{"formula": "CrSnO4", "sg": "I-4m2", "xc": "BEEF-vdW", "near-Fermi-level density of states (DOS, window half-width ≈ 0.2 eV) [states/eV per atom]": 0.235, "spin polarization near the Fermi level [%]": 100, "maximum local spin moment [μ_B]": 2.055}
{"formula": "Y3PdAg2(110)", "sg": "P4/mmm", "case": "film 7.5 angstroms in thickness", "xc": "r2SCAN+SOC", "E_surf [J m⁻²]": 1.1}
{"formula": "LiZnBO3", "sg": "P-1", "case": "Ge at the B position (site 2 of 2), 1-in-8 replacement", "xc": "r2SCAN", "cell parameter a [Å]": 5.034, "lattice parameter b [Å]": 6.212, "unit-cell parameter c [Å]": 8.162, "average nearest-neighbor distance at the 3-coordinate dopant site [Å]": 1.763, "volume change per atom [%]": 4.312}
{"formula": "CdZn2Se3", "sg": "Cc", "case": "(010) surface, 6.1 Å film", "xc": "mBEEF", "computed direct gap Eg,dir [eV]": 2.196}
{"formula": "AgCuSnTe3", "sg": "P21/m", "case": "neutral Te-on-Ag antisite defect, 24 atoms per supercell", "xc": "PBEsol", "near-Fermi-level density of states (DOS, window half-width ≈ 0.4 eV) [states/eV per atom]": 0.454}
{"formula": "Rb2TeBr6", "sg": "I4/m", "case": "S at the Br position (1-fold site), 1-in-24 replacement", "xc": "PET-OMat-S (machine-learned potential)", "substitution energy E_sub [eV]": 1.8}
{"formula": "LaTeO4F(010)", "sg": "C2/m", "case": "film 7.6 angstroms in thickness", "xc": "HSE06", "computed bandgap [eV]": 5.1}
{"formula": "InAl3P3As", "sg": "C2", "xc": "PBEsol", "computed largest gap near EF [eV]": 0.835, "computed highest occupied to lowest unoccupied eigenvalue gap [eV]": 0.835}
{"formula": "Mn3B2", "sg": "P4/mbm", "xc": "EV93", "near-Fermi-level density of states (DOS, window half-width ≈ 0.2 eV) [states/eV per atom]": 0.722, "spin polarization near the Fermi level [%]": 27.03, "maximum local spin moment [μ_B]": 1.597}
{"formula": "Pb2Cd2SnSe5(11-20)", "sg": "R-3m", "case": "film 8.4 angstroms in thickness", "xc": "PBEsol", "E_surf [J m⁻²]": 0.3}
{"formula": "Ta2Nb2CN(11-20)", "sg": "P3m1", "case": "film 4.7 angstroms in thickness", "xc": "HISS", "work function φ [eV]": 3.5}
{"formula": "VAlF5(001)", "sg": "Immm", "case": "film 7.6 angstroms in thickness", "xc": "r2SCAN", "E_surf [J m⁻²]": 1.0}
{"formula": "BaSrSeTe", "sg": "R3m", "case": "(11-20) surface, 7.0 Å film", "xc": "PBEsol", "E_surf [J m⁻²]": 0.7}
{"formula": "Lu2Te3", "sg": "Fddd", "case": "(010) surface, 11.9 Å film", "xc": "r2SCAN", "E_surf [J m⁻²]": 0.4}
{"formula": "RbTlIn2I4", "sg": "P2/m", "xc": "HISS", "computed largest gap near EF [eV]": 2.753, "computed highest occupied to lowest unoccupied eigenvalue gap [eV]": 2.753}
{"formula": "Ba2Ag4SbAs3", "sg": "C222", "case": "Sn substituting for As (5-fold site), 1 in 9", "xc": "N12", "remark": "doubtful: it includes the strain energy of another functional's geometry", "substitution energy E_sub [eV]": 0.6}
{"formula": "KScSe2(11-20)", "sg": "R3m", "case": "film 5.9 angstroms in thickness", "xc": "PBEsol", "valence band maximum below the vacuum level [eV]": 4.3}
{"formula": "ZrCuGe", "sg": "I4/mmm", "case": "In at the Ge position, 1-in-10 replacement", "xc": "N12", "remark": "doubtful: it includes the strain energy of another functional's geometry", "substitution energy E_sub [eV]": 1.9}
{"formula": "MnFeIr4Ga8", "sg": "C2/m", "xc": "PBEsol", "avg. distance from Mn to its 14 NNs [Å]": 2.754, "avg. distance from Fe to its 14 NNs [Å]": 2.739}
{"formula": "CaLa2Zn(110)", "sg": "P4mm", "case": "film 7.7 angstroms in thickness", "xc": "r2SCAN", "average nearest-neighbor distance [Å]": 3.170, "vertical distance between the film's topmost and bottommost nuclei [Å]": 5.196, "minimum interatomic distance [Å]": 3.038}
{"formula": "Ti5Ru4Zn(110)", "sg": "P4/mmm", "case": "film 8.6 angstroms in thickness", "xc": "HISS", "remark": "doubtful: it includes the strain energy of another functional's geometry", "E_surf [J m⁻²]": 2.9}
{"formula": "CaY3Si8", "sg": "P-4m2", "case": "neutral Y vacancy (site 2 of 2), 48-atom cell", "xc": "optPBE-vdW", "near-Fermi-level density of states (DOS, window half-width ≈ 0.4 eV) [states/eV per atom]": 0.361}
{"formula": "Sc6Ge2PS3", "sg": "P-1", "case": "I substituting for S (site 2 of 2), 1 in 9", "xc": "optPBE-vdW", "near-Fermi-level density of states (DOS, window half-width ≈ 0.4 eV) [states/eV per atom]": 0.298}
{"formula": "NbCoB2", "sg": "Pnma", "case": "Rh at the Co position, 1-in-8 replacement", "xc": "SevenNet-l3i5 (machine-learned potential)", "substitution energy E_sub [eV]": 0.8}
{"formula": "BaSrIrAl", "sg": "Cm", "xc": "PBEsol", "elastic Debye temperature θD [K]": 122.1}
{"formula": "LuH2O2Cl", "sg": "P21/m", "xc": "HSE12", "computed direct gap Eg,dir [eV]": 6.885}
{"formula": "Pt8PdAl2", "sg": "C2/m", "xc": "r2SCAN+SOC", "near-Fermi-level density of states (DOS, window half-width ≈ 0.4 eV) [states/eV per atom]": 0.667}
{"formula": "chalcopyrite MgSiAs2", "case": "Re at the Mg position, 1-in-16 replacement", "experiment": "undoped MgSiAs2 (I-42d): optical gap 1.83 eV (at an unstated temperature)", "xc": "r2SCAN+rVV10", "computed largest gap near EF [eV]": 0.423, "computed highest occupied to lowest unoccupied eigenvalue gap [eV]": 0.000}
{"formula": "SrSiVBiO8", "sg": "P3", "xc": "r2SCAN", "remark": "doubtful: the cell and its end members may not have kept one structure", "ΔE_mix vs. P-3 SrSiV2O8 and P-3 SrSiBi2O8 [meV per atom]": 33.79}
{"formula": "Ti2TaSb", "sg": "P42/mmc", "case": "neutral Sb-on-Ta antisite defect, 32 atoms per supercell", "xc": "rev-vdW-DF2", "near-Fermi-level density of states (DOS, window half-width ≈ 0.4 eV) [states/eV per atom]": 1.097}
{"formula": "Mn3GeC", "sg": "I4/mcm", "experiment": "volume 11.68 Å³/atom (diffraction)", "xc": "PBEsol", "remark": "doubtful", "V/N [Å^3/atom]": 11}
{"formula": "Se2Cl", "sg": "C2/m", "xc": "HSE06+D3(BJ)", "computed largest gap near EF [eV]": 1.562, "computed highest occupied to lowest unoccupied eigenvalue gap [eV]": 1.562}